1. NbW3Co8 in P-4m2, tetragonal: HSE volume 13 Å³/atom
2. CeCuOS in P4/nmm, tetragonal: r²SCAN volume 16 Å³/atom; vs experiment: volume 16.06 Å³/atom (diffraction)
3. K2TeI2Br2 in Fmmm, orthorhombic: AM05 volume 41 Å³/atom
4. LaSc3I4Br4 in Cm, monoclinic: r2SCAN+D3(BJ) volume 32 Å³/atom
5. Ti2RuSi2 in P4/mbm, tetragonal: GGA-PBEsol volume 14 Å³/atom
6. CoPdNi2 in P3m1: r²SCAN volume 12 Å³/atom
7. TiPdSi in Pnma: MACE-MPA-0 (machine-learned potential) volume 15 Å³/atom
8. Y2C electride in R-3m: r²SCAN volume 23 Å³/atom; vs experiment: volume 22.71 Å³/atom (diffraction)
9. CuSbSTe in C2/m, monoclinic: MACE-MPA-0+D3(BJ) (machine-learned potential) volume 24 Å³/atom
10. Mg2Cd3Te5 in I-4m2: r2SCAN+D4 volume 34 Å³/atom
11. TaNiP in Pnma: r²SCAN volume 13 Å³/atom
12. ordered Mg0.2Cd0.8S0.6Se0.4 in Cm, monoclinic: HSE volume 26 Å³/atom
13. MgSc2Au4In in R-3m, rhombohedral: r²SCAN volume 19 Å³/atom
14. ordered Mo0.5W0.5Pd2 in Pmmn, orthorhombic: EAM (force field) volume 16 Å³/atom
15. PbSn2ZnSe3S in P1: PET-OMat-S (machine-learned potential) volume 29 Å³/atom
16. MgTaNi2 in P4/mmm, tetragonal: r²SCAN volume 15 Å³/atom